First-principles data

Task: estimate the RPBE result for BaSi2 (P6/mmm) (at 0.5 GPa).
Answer: density of states within about 0.2 eV of the Fermi level 0.650 states/eV per atom

Q: What does B3LYP give for hexagonal Ba4OBr6 (#186)?
A: The calculated smallest direct gap is 5.899 eV.

Q: What does DFT (PBE) give for trigonal BaMg2Bi2 (#164)?
A: The shear modulus (Hill average) is 20.79 GPa, the Young's modulus (Hill average) is 51.24 GPa, the elastic constant C11 is 60.44 GPa, the elastic constant C12 is 18.10 GPa and the elastic constant C13 is 18.16 GPa.

Q: What does DFT (PBE) give for Ti3V2Ge3 (P63/mcm) (+1.6% uniaxial strain along [0001])?
A: The volume is 15 Å³/atom.

Q: What does DFT (r2SCAN) give for trigonal Ge3Si (#156)?
A: The lowest optical phonon at the zone centre (negative if imaginary) is 55.78 cm⁻¹.

Q: What does DFT (PBEsol) give for rhombohedral Li2TaNbO6 (#148) (pressurized to 4 GPa)?
A: The volume is 10 Å³/atom.

Task: estimate the LAK result for monoclinic Mn2AlAs (#4).
Answer: calculated band gap 0.0 eV

Q: What does DFT (PBEsol) give for orthorhombic InAlPSb (#25)?
A: The volume is 22 Å³/atom.

Q: What does PBE+rVV10L give for tetragonal Zr3HfO8 (#123) (pressurized to 1.5 GPa)?
A: The mean electron mass is 0.83 m_e.

Q: What does optB88-vdW give for cubic CsKAgSbCl6 (#216) (remark: doubtful: it includes the strain energy of another functional's geometry)?
A: The energy of formation is -1.6 eV/atom.

Task: estimate the DFT (PBE) result for cubic AlN (#216).
Answer: density 3.194 g/cm³, mean distance to the nearest neighbour 1.906 Å, lattice constant a 4.401 Å and mean distance from the N site to its 4 nearest neighbours 1.906 Å
In experiments on AlN (F-43m), a = 4.38 Å (zincblende, 298 K). In experiments on AlN (wurtzite, P63mc), the density is 3230 kg/m³ (300 K).

Q: What does r2SCAN+D3(BJ) give for Te3Cl2 (P21/c)?
A: The lattice constant a is 7.130 Å, the lattice constant b is 8.683 Å, the lattice constant c is 11.35 Å, the density is 4.865 g/cm³, the mean distance to the nearest neighbour is 2.587 Å and the β of the conventional cell is 118.2 °.
In the lab, Te3Cl2 (P21/c) shows a = 7.039 Å (diffraction, on the paper's own axes) and a density of 4.9 g/cm³ (single crystal, observed density, direct density measurement).

Q: What does DFT (PBEsol) give for B3 MgTe?
A: The volume is 33 Å³/atom.
Experimentally, MgTe (P63mc) has a volume of 32.42 Å³/atom (diffraction).

Task: estimate the DFT (PBE) result for clinopyroxene MgGeO3 (C2/c) (+4.5% uniaxial strain along [001]).
Answer: lattice constant a 9.688 Å, lattice constant b 8.940 Å, lattice constant c 5.462 Å, density 4.159 g/cm³, mean distance to the nearest neighbour 1.829 Å and longest distance from O to its first shell of neighbours 1.854 Å
Experiment gives MgGeO3 (C2/c) a = 9.604, b = 8.937, c = 5.16 Å (298 K, X-ray powder diffraction, on the paper's own axes). Experiment gives unstrained MgGeO3 (ilmenite, R-3) a density of 4.97 g/cm³.

Q: What does DFT (LDA) give for GaCI (P-3m1)?
A: The volume is 19 Å³/atom.

Task: estimate the HSE06@PBE result for monoclinic TaNbO5 (#10) (ε_biax = +1.5% in the (001) plane).
Answer: calculated band gap 4.3 eV